DFT results

Task: estimate the r2SCAN result for Zn3TlInSe6 (R3, no. 146).
Answer: mean atomic volume 26.0 Å³/atom

Task: estimate the PBEsol result for SrNiPdSi (P-6m2).
Answer: mean atomic volume 19.4 Å³/atom

Q: What does MEAM (force field) give for Fe3Co4 (I4/mmm, no. 139)?
A: The mean atomic volume is 11.6 Å³/atom.

Task: estimate the LDA result for PbHgSe2 (Amm2, no. 38).
Answer: mean atomic volume 24.2 Å³/atom

Q: What does PBEsol give for SrAuAl2Ge (I4mm, no. 107) (pressure: 0.5 GPa)?
A: The mean atomic volume is 20.4 Å³/atom.

Task: estimate the CHGNet 0.3.0 (machine-learned potential) result for NaMn3O6 (C2/m).
Answer: mean atomic volume 13.1 Å³/atom

Q: What does r2SCAN give for A15 Ti3Ir (Pm-3n, no. 223) (+1.5% uniaxial strain parallel to [110])?
A: The mean atomic volume is 15.6 Å³/atom.
Experimentally, unstrained Ti3Ir (Pm-3n) has a volume of 15.71 Å³/atom (diffraction).

Task: estimate the PBEsol result for Mn3Cu2Ag3 (Immm).
Answer: mean atomic volume 14.4 Å³/atom

Task: estimate the rev-vdW-DF2 result for As2S2Se (R3m, no. 160).
Answer: mean atomic volume 21.2 Å³/atom

Q: What does PBEsol give for cubic ZrO2 (Fm-3m, no. 225)?
A: The mean atomic volume is 10.8 Å³/atom.
As measured, it has a volume of 11.34 Å³/atom (diffraction).

Task: estimate the PET-OMat-S (machine-learned potential) result for IrNi3Pt6Al2 (P3m1, no. 156).
Answer: mean atomic volume 14.3 Å³/atom

Q: What does PBEsol give for LiMgAu8Zn2Ga4 (I4/mmm, no. 139)?
A: The mean atomic volume is 16.1 Å³/atom.

Task: estimate the r2SCAN result for Pb2Ti2O5 (P4/mmm, no. 123).
Answer: mean atomic volume 13.9 Å³/atom

Task: estimate the HISS result for BaAg2ZnPb (Imm2, no. 44).
Answer: mean atomic volume 26.2 Å³/atom

Q: What does MACE-MPA-0+D3(BJ) (machine-learned potential) give for Ba2TlNbO6 (I4/m, no. 87)?
A: The mean atomic volume is 15.4 Å³/atom.

Task: estimate the PBEsol result for Cd3ZnSSe3 (P3m1, no. 156).
Answer: mean atomic volume 25.9 Å³/atom